Calculated properties

Task: estimate the HSE06 result for Br₄CdMg in R3̄m.
Answer: calculated minimum direct energy gap 4.51 eV, crystal density 3.92 g/cm^3 and E_compound − E_competing phases 6 meV atom⁻¹

Task: estimate the HSE06 result for AgIn₂LiS₄ in I4̄.
Answer: calculated minimum direct energy gap 2.40 eV and bandgap calculated with spin–orbit coupling (SOC) 2.39 eV

Task: estimate the HSE06 result for O₆WY₂ in P2/c.
Answer: calculated minimum direct energy gap 4.89 eV and bandgap calculated with spin–orbit coupling (SOC) 4.81 eV

Measurements on ZnSe0.5Te0.5 (alloy, F-43m) find a band gap of 2.12 eV.
Q: What does HSE06 give for SeTeZn₂ in R3m?
A: The calculated minimum direct energy gap is 1.51 eV and the bandgap calculated with spin–orbit coupling (SOC) is 1.22 eV.

Q: What does HSE06 give for MgO₆Pb₂Te in Fm3̄m?
A: The calculated minimum direct energy gap is 4.22 eV.

Measurements on PtS2 (P-3m1) find a band gap of 0.95 eV.
Task: estimate the HSE06 result for 1T-PtS₂.
Answer: calculated minimum direct energy gap 2.01 eV and bandgap calculated with spin–orbit coupling (SOC) 1.86 eV

Task: estimate the HSE06 result for CaMg3O4 in Pm-3m.
Answer: calculated minimum direct energy gap 5.35 eV

Task: estimate the HSE06 result for HgO₇S₂ in P2₁/c.
Answer: calculated minimum direct energy gap 4.71 eV and bandgap calculated with spin–orbit coupling (SOC) 4.58 eV

Task: estimate the HSE06 result for SrV3O9 in C2221.
Answer: calculated minimum direct energy gap 1.57 eV

Task: estimate the HSE06 result for CuGaHg₂S₄ in I4̄.
Answer: calculated minimum direct energy gap 0.98 eV

Q: What does HSE06 give for Mg₃MoO₆ in R3̄?
A: The calculated minimum direct energy gap is 3.95 eV.

Task: estimate the r²SCAN+rVV10 result for Ga₂MoO₆ in Pbcn.
Answer: calculated minimum direct energy gap 2.16 eV

Task: estimate the HSE06 result for CaO₆Sr₂Te in P2₁/c.
Answer: calculated minimum direct energy gap 5.48 eV

Q: What does HSE06 give for AgIn₂SbTe₂ in I4̄m2?
A: The calculated minimum direct energy gap is 0.47 eV, the crystal density is 5.73 g/cm^3 and the E_compound − E_competing phases is 9 meV atom⁻¹.

When AlCuSe2 (I-42d) is measured, the band gap is 2.67 eV (chalcopyrite).
Q: What does HSE06 give for chalcopyrite AlCuSe₂ in I4̄2d?
A: The calculated minimum direct energy gap is 2.33 eV.

Experimentally, CdCl2 (R-3m) has a band gap of 6.4 eV (single crystal, near-normal-incidence reflectance). Experimentally, CdCl2 (phase not stated) has a band gap of 6.7 eV (35 K, approximate, onset of interband transition above exciton peak, reflectance).
Task: estimate the HSE06 result for CdCl₂ in I4̄2d.
Answer: calculated minimum direct energy gap 4.47 eV and bandgap calculated with spin–orbit coupling (SOC) 4.43 eV